Zr6CN2 in P-31m, #162 was studied in HISS, where its volume equals 16.6 A^3/atom.

Within HSE06, InGaP2 in P-421m, #113 ((2+2) SL) is found to have an effective mass of electrons of 0.31 m₀. When InGaP2 (alloy, F-43m) is measured, the electron mass is 0.092 m_e (film, optically detected cyclotron resonance).

YHf2N3 in P-3m1 was studied in r2SCAN, where its N(E) within ~0.4 eV of EF equals 0.243 states/eV per atom.

Ba2La2Cu2Se3S3 in Pm, #6 ((1+1) SL) was studied in PBEsol, where its effective mass of electrons equals 0.60 m₀.